{"compound": "GeSiO4", "space_group": "Cmmm", "system": "N substituting for O (next to 2 Ge and 1 Si), 1 in 16", "method": "PBE", "remark": "doubtful", "largest local magnetic moment (spin contribution) [Bohr magnetons]": 0.549}
{"compound": "elemental silicon", "method": "GW (G0W0 from PBE)", "theoretical bandgap energy [eV]": 1.07, "measured": "band gap = 1.12 eV (diamond cubic, 300 K, absorptance spectroscopy with Tauc analysis)"}
{"compound": "Pd3Pt2NiSi3", "space_group": "Pm", "method": "MACE-MPA-0 (machine-learned potential)", "GH [GPa]": 49.87, "isotropic Young's modulus in the Voigt–Reuss–Hill (VRH) scheme [GPa]": 137.2, "max. Γ phonon freq. (computed cell) [cm-1]": 377.7, "VRH Poisson's ratio": 0.376, "vL (polycrystal) [km/s]": 4.724, "aggregate shear-wave velocity VS [km/s]": 2.108}
{"compound": "ZnSiO3", "space_group": "C2/m", "system": "neutral Zn vacancy, 30-atom cell", "method": "vdW-DF2", "largest local magnetic moment (spin contribution) [Bohr magnetons]": 0.311}
{"compound": "SnZnSSe", "space_group": "R3m", "system": "2D sheet, 1L", "method": "LDA", "remark": "doubtful", "E_vac − E_CBM [eV]": 3.96}
{"compound": "copper(110) surface", "system": "film thickness 6.2 Å", "method": "PBEsol", "E_vac − EF [eV]": 4.45, "measured": "work function = 4.45 eV (fcc, (110) face)"}
{"compound": "calcium nitride chloride", "space_group": "P-3m1", "system": "O_{N}, 1 of 9 replaced", "method": "LDA", "remark": "doubtful: it includes the strain energy of another functional's geometry", "ΔE_sub [eV]": -2.56}
{"compound": "AlSc2N3", "space_group": "I4/mmm", "system": "Se_{N} (next to 1 Al and 5 Sc), 6.67% Se doping", "method": "PBE", "lattice constant a [Å]": 3.263, "c [Å]": 13.05, "average bond length at the dopant site (6 nearest neighbors) [Å]": 2.504, "relative change in volume per atom [%]": 8.467}
{"compound": "HfVSi", "space_group": "P4/nmm", "method": "r²SCAN", "average DOS within approximately ±0.4 eV of the Fermi level [states/eV per atom]": 0.441}
{"compound": "palladium diselenide(010) surface", "space_group": "Pa-3", "system": "film thickness 6.3 Å", "method": "PET-OMat-S (machine-learned potential)", "surface energy σ [J m-2]": 0.19}
{"compound": "VW2Si6", "space_group": "C2/m", "method": "r2SCAN+SOC", "average DOS within approximately ±0.2 eV of the Fermi level [states/eV per atom]": 0.298}
{"compound": "Ta2O3Se", "space_group": "P3m1", "method": "r²SCAN", "average DOS within approximately ±0.4 eV of the Fermi level [states/eV per atom]": 0.675}